DFT results

compound	space group	case	functional	remark	result	measured
PbZrO4	P2/c	temperature: 900, bands: hse06, carriers: electrons, doping: 19	AMSET without the carriers' screening of phonons (r2SCAN's bands fitted to HSE06's, with spin-orbit coupling)	-	n-type carrier mobility at 900 K computed with AMSET 5 cm²/Vs; second-best-axis μn at 900 K computed with AMSET 7 cm²/Vs; relative contribution of polar optical phonons to electron scattering in the pure crystal at 900 K 96 %; Fröhlich scattering rate for electrons in the pristine material at 900 K 458.2 per ps; electron mobility at n = 10¹⁹ cm⁻³ and 900 K (AMSET) 5 cm²/Vs; AMSET n-type conductivity at 900 K for n = 10¹⁹ cm⁻³ 8 S/cm	-
K3AuTe	Cmcm	-	r²SCAN	-	net magnetization 0.00 Bohr magnetons per atom	-
Cu6ZnFe2Ge3S12	I-4	-	Boltzmann equation in r2SCAN	without scattering by spins	lattice thermal conductivity anisotropy ratio κ_max/κ_min at room temperature (BTE, r2SCAN) 1.05; r2SCAN BTE phonon thermal conductivity κph in the direction of poorest heat conduction at room temperature 6.90 W m⁻¹ K⁻¹; orientationally averaged κ_lat at room temperature from r2SCAN 7.13 W m⁻¹ K⁻¹	-
CaCu5-type LaCu5	-	(11-21) surface	r²SCAN	-	surface energy γ 1.25 J/m2	-
Cu3V2O8	P-1	-	r2SCAN+U	-	maximum magnetic moment on an individual atom 0.70 Bohr magnetons; magnetisation μ0M 0.00 T; energy of the lowest non-ferromagnetic order relative to the ferromagnetic state -12 meV per magnetic atom	-
Ag2HgSiTeSe3	Cm	-	r2SCAN+rVV10	-	formation enthalpy -0.24 eV/atom	-
CuBe2GaSe4	I-4	temperature: 300	Boltzmann equation in r2SCAN	-	isotropic average of the lattice thermal conductivity tensor at room temperature (Boltzmann transport, r2SCAN meta-GGA) 14.65 W m⁻¹ K⁻¹; κ_lat along the lowest-conductivity axis (T = 300 K, r²SCAN) 14.28 W m⁻¹ K⁻¹; lattice thermal conductivity anisotropy κ_max/κ_min at room temperature (r2SCAN) 1.04; mean fractional phonon linewidth ⟨Γ/ω⟩ at room temperature from r²SCAN 0.8 %; wave-like tunneling fraction of the lattice thermal conductivity at room temperature from the Boltzmann transport equation with r2SCAN 0.58 %	-
Cu2BeSnS4	I-4	bands: hse06, direction: fastest, kelvin: 300, field: 100, length: 50, height: 0.65	ensemble Monte Carlo (on r2SCAN's valleys corrected by HSE06, with an input set by hand)	with an input chosen by hand	maximum of the electron velocity–field curve 1.41 10⁷ cm/s; field required for 90% of maximum electron velocity 35 kV/cm; electron velocity roll-off from the peak field Ep to 2E_p 17 %; electron drift velocity vd at E = 100 kV/cm 1.23 10⁷ cm/s; mean electron energy ⟨E⟩ (F = 100 kV/cm) 0.372 eV; average electron transit velocity for the first 50 nm traveled in a 100 kV/cm field 1.86 10⁷ cm/s	-
Ni3N (nickel nitride)	P6_322	-	r²SCAN	-	volume 9.6 Å³/atom	-
Pr2MnTiO6	P21/c	-	r2SCAN+U	without scattering by spins	lattice thermal conductivity along the a axis at room temperature from the Boltzmann transport equation with r2SCAN+U 4.18 W m⁻¹ K⁻¹; lattice contribution to the thermal conductivity along b at room temperature (Peierls–Boltzmann equation, r2SCAN with a Hubbard U correction) 3.35 W m⁻¹ K⁻¹; κL along c at room temperature (r2SCAN+U, phonon BTE) 4.44 W m⁻¹ K⁻¹; largest eigenvalue of κ_lat (r2SCAN+U, phonon BTE, T = 300 K) 4.54 W m⁻¹ K⁻¹; κl,avg (300 K, isotopically pure, BTE, r²SCAN+U) 4.03 W m⁻¹ K⁻¹	-
β-lithium gallate	-	temperature: 300, mass of: Li, mass: 23.0	Boltzmann equation in r2SCAN, with Li's mass set to 23	-	directionally averaged κL at room temperature from the r2SCAN phonon BTE with one element's mass altered 16.35 W m⁻¹ K⁻¹; maximum directional κL at room temperature from the r2SCAN phonon Boltzmann transport equation with one element's mass modified 17.84 W m⁻¹ K⁻¹; lowest directional κL at room temperature (r2SCAN, phonon BTE, mass of one element altered) 14.94 W m⁻¹ K⁻¹; κ_lat anisotropy ratio (max/min) at room temperature from the r2SCAN phonon BTE with mass substitution on a single element 1.19; isotopically pure average lattice thermal conductivity at room temperature (r2SCAN, BTE, one element's mass changed) 17.02 W m⁻¹ K⁻¹; average frequency-normalised phonon broadening at room temperature from Boltzmann transport in r2SCAN with a modified mass for one element 1.07 %	-
Bi2SnSe4	R3m	-	r2SCAN+rVV10	-	density ρ 7.03 g cm⁻³; energy above the lowest-energy combination of other phases 29 meV atom⁻¹; cohesive energy (E_coh) 3.19 eV/atom; DOS at EF 0.01 per eV per atom	-
Ti4CN	Imma	(103) surface	r²SCAN	-	surface energy γ 2.39 J/m2	-
Sr2LaSbO6	P21/c	-	Boltzmann equation in r2SCAN	-	wave-like tunneling fraction of the lattice thermal conductivity at room temperature from the Boltzmann transport equation with r2SCAN 17.88 %; lattice thermal conductivity anisotropy κ_max/κ_min at room temperature (r2SCAN) 1.19; κ_lat along the lowest-conductivity axis (T = 300 K, r²SCAN) 2.13 W m⁻¹ K⁻¹; mean fractional phonon linewidth ⟨Γ/ω⟩ at room temperature from r²SCAN 3.3 %; isotropic average of the lattice thermal conductivity tensor at room temperature (Boltzmann transport, r2SCAN meta-GGA) 2.29 W m⁻¹ K⁻¹	-
Ti8O2N3	R-3m	-	r²SCAN	-	bulk elastic modulus 202 GPa	-
Cu2ZnSiTe2Se2	C2	-	strained cells' stresses (r2SCAN)	-	P-wave modulus (AMSET input) 102 GPa	-
Mn6Fe7	I4/mmm	-	r2SCAN, for the best-conducting or the mean polarisation	above a zero of ε1 at 0.81 eV that is too damped to count	lowest plasmon energy for the most conductive or the average polarisation 15.70 eV	-
NiPd4Al	Cmmm	-	r²SCAN	-	volume 13.9 Å³/atom	-
Ca4GdSe5	I4/m	-	HSE	-	theoretical band gap 0.00 eV	-
Rb2Cr3Te6	C2/m	-	Meep, on r2SCAN	-	extinction ratio of the wire grid at 365 nm 17.3 dB; WGP transmittance at 365 nm 70 %	-
KTl(CN)4	I41/a	-	HSE	-	theoretical lowest direct bandgap 7.24 eV	-
SrZnSnSe4	Ama2	-	HSE	-	theoretical lowest direct bandgap 2.69 eV; theoretical band gap in the presence of spin-orbit coupling 2.58 eV	SrZnSnSe4 (orthorhombic): band gap 2.14 eV
AsTeSe2	P1	-	HSEsol	-	volume 33.8 Å³/atom	-
MgVO3	P-1	-	r2SCAN+U	-	density ρ 4.09 g cm⁻³; energy above the lowest-energy combination of other phases 21 meV atom⁻¹	-
CaGeTe2	Pm	-	HSE	-	net magnetization 0.00 Bohr magnetons per atom	-
Ag2HgSiSe4	I-4	-	r²SCAN	-	volume 25.9 Å³/atom	-
SrBiO3	R3	-	r²SCAN	-	bulk elastic modulus 95 GPa	-
Mg8ZnN6	P63/mcm	-	AMSET without the carriers' screening of phonons (r2SCAN's bands fitted to HSE06's, with spin-orbit coupling)	-	AMSET-calculated hole mobility μh at 900 K 1 cm²/Vs; maximum p-type power factor at 900 K from AMSET 6.5 μW/(cm K²); AMSET thermopower at 900 K for 10¹⁹ cm⁻³ hole doping 573 μV K⁻¹; maximum p-type thermoelectric figure of merit at 900 K (assumed κL) 0.47; AMSET-calculated p-type mobility at 900 K along the axis with the second-highest mobility 2 cm²/Vs; hole POP scattering rate at 900 K (undoped crystal) 629.7 per ps	-
Y4AsTe3	Cmmm	-	r²SCAN	-	theoretical band gap 0.00 eV	-
Y3Ru	Pnma	-	r²SCAN	-	density ρ 5.68 g cm⁻³; energy above the lowest-energy combination of other phases -11 meV atom⁻¹; cohesive energy (E_coh) 4.96 eV/atom; DOS at EF 0.66 per eV per atom	-
Bi6MoO12	R-3	-	Boltzmann equation in r2SCAN	-	wave-like tunneling fraction of the lattice thermal conductivity at room temperature from the Boltzmann transport equation with r2SCAN 44.38 %; lattice thermal conductivity anisotropy ratio κ_max/κ_min at room temperature (BTE, r2SCAN) 1.43; r2SCAN BTE phonon thermal conductivity κph in the direction of poorest heat conduction at room temperature 1.08 W m⁻¹ K⁻¹; mean ratio of phonon line width to phonon frequency at room temperature (DFT-BTE, r2SCAN) 7.83 %; isotropic average of the lattice thermal conductivity tensor at room temperature (Boltzmann transport, r2SCAN meta-GGA) 1.24 W m⁻¹ K⁻¹	-
scheelite strontium tungstate	-	-	r²SCAN	-	maximum phonon frequency ω_max at the Gamma point (no NAC) 928 1/cm; fraction of the full-spectrum IR intensity in the strongest line between 770 and 1250 cm⁻¹ 51 %; IR intensity of the strongest mode between 770 and 1250 cm⁻¹ 1804 km/mol per formula unit; integrated infrared intensity per unit volume over the 770–1250 cm⁻¹ region 30.60 km/mol per Å³; position of the strongest infrared absorption line in the range 770 to 1250 cm⁻¹ 803 1/cm	highest zone-centre phonon 921 cm⁻¹ (room-temperature Raman scattering)